Simulation summary

| Crystal | Space group | Method | Remark | Volume [Å³ per atom] | measured |
|---|---|---|---|---|---|
| Co2Cu5 | R-3m, #166 | GGA-PBEsol | - | 11.0 | - |
| Pt2ZnGe | P21/m, #11 | r²SCAN | - | 16.8 | - |
| rock-salt SrO | Fm-3m, #225 | rev-vdW-DF2 | - | 17.2 | volume = 17.18 Å³/atom (diffraction) |
| KNa2LaI6 | R3, #146 | MACE-MPA-0 (machine-learned potential) | - | 45.0 | - |
| Rh4NiSi2 | R-3m, #166 | r²SCAN | - | 13.2 | - |
| ZrTi3Co4Ge4 | Cm, #8 | GGA-PBEsol | - | 14.0 | - |
| Zr2S | Cmcm, #63 | GGA-PBEsol | - | 19.7 | - |
| MgLaNO | Pmc21, #26 | MACE-MPA-0 (machine-learned potential) | - | 16.7 | - |
| MgCd5S2Se4 | Cm, #8 | GGA-PBEsol | - | 26.6 | - |
| Be2GeSiAs4 | I-4, #82 | r²SCAN | - | 19.4 | - |
| BaPbHfZrO6 | Cm, #8 | LDA | - | 13.9 | - |
| Ti3FeCoZn | I4/mmm, #139 | r²SCAN | doubtful | 14.0 | - |
| Pd4Au3In2 | C2/m, #12 | SOGGA | - | 16.2 | - |
| Ca3Sn5 | Cmcm, #63 | GGA-PBEsol | - | 27.1 | - |
| ZrSe5 | Cmcm, #63 | SevenNet-l3i5+D3(BJ) (machine-learned potential) | - | 25.6 | - |
| CdZn2Se3 | P3m1, #156 | GGA-PBEsol | - | 24.2 | - |
| MnNiSn | F-43m, #216 | r²SCAN+rVV10 | - | 16.9 | - |
| Ir5Rh4 | Immm | MACE-MPA-0 (machine-learned potential) | - | 14.3 | - |
| RhCu8 | I4/mmm, #139 | r²SCAN+D3(BJ)-ATM | - | 11.6 | - |
| CaPdP | Amm2, #38 | GGA-PBEsol | - | 19.4 | - |
| CdGaNO | Pca21, #29 | HSE | - | 13.4 | - |
| GdPdIn | P-62m, #189 | SevenNet-l3i5 (machine-learned potential) | - | 22.6 | - |
| V2IrRh5 | Amm2 | PET-OMAD-S (machine-learned potential) | - | 13.2 | - |
| TiNb2Si3Ge3 | C2 | HSE | - | 15.0 | - |